Simulation summary

the TlScTe2 (10-14) surface (space group R-3m) was studied in r2SCAN+rVV10, where its surface energy equals 0.40 J/m2.
Within r2SCAN+rVV10, Rb3B2C6 (space group R-3m) is found to have an atomic volume of 29.8 Å³ per atom.
Within r2SCAN, PdAgSn2 (space group P-3m1) is found to have a calculated bandgap energy of 0.00 eV.
Within VASP (RPBE), the Pt(111)-supported Au layer under an external strain of +1% is found to have a lowest second-layer exchange energy of 0.14 eV, an offset of OH above the linear scaling relation of 0.12 eV, an ORR overpotential of 0.799 V and an electrode potential for dissolution of 1.59 V.
Within r2SCAN+rVV10, PbHfO4 (space group I4_1/a) is found to have a total magnetic moment per atom of 0.00 μ_B/atom.
Within r2SCAN, the IrPtSi (0 1 1) surface (space group Pnma) is found to have a vacuum work function of 5.06 eV.
Bi(IO3)2Cl (space group P-1) was studied in vdW-DF3-opt2, where its calculated smallest direct gap equals 2.05 eV.
As measured, LaWN3 (R3c) has a smallest direct gap of 2.2 eV (powder) and a band gap of 1.2 eV (powder). Within HSE06, perovskite lanthanum tungsten nitride is found to have a calculated smallest direct gap of 2.27 eV and a calculated Eg^SOC of 1.94 eV.
Ru: the Ru(0001) surface with 1 C and 1 O added, structure 9d2678 was studied in our DFT code (PBEsol), where its E − E_start equals -1.12 eV.
a surface of H–Si–NH–Si(O)–OCH3 dimers strained by −1% was studied in VASP (PBE, half hole), where its ΔEB(O 1s) equals 0.34 eV and its left-atom Si 2p BE shift equals 0.87 eV.
Experiment gives TlF (Pbcm) a formation enthalpy of -312.5 kJ/mol, or -1.619 eV/atom (298 K). Within r2SCAN+rVV10, TlF (space group P213) is found to have an E_f of -1.86 eV per atom.
Experiment gives UAs (Fm-3m) a formation enthalpy of -234.3 kJ/mol (298 K). Within r2SCAN, uranium arsenide (UAs) (space group R-3m) is found to have an E_f of -1.20 eV per atom.
Within VASP (mBJ), 10 µm of 3C-C, doped to 2e15 cm⁻³ (remark: an upper limit) is found to have a tunneling current density at breakdown (log10) of -20 A/cm².
Within r2SCAN, scheelite-type RbTcO4 (space group I41/a) is found to have an E_f of -1.85 eV per atom.
In experiments on BiPO4 (P21/m), the volume is 13.44 Å³/atom (diffraction). bismuth phosphate (BiPO4) (space group P2_1/m) was studied in r2SCAN+rVV10, where its atomic volume equals 13.3 Å³ per atom.
Within r2SCAN+rVV10, the La3Pd4 (11-20) surface (space group R-3) is found to have a vacuum work function of 3.37 eV.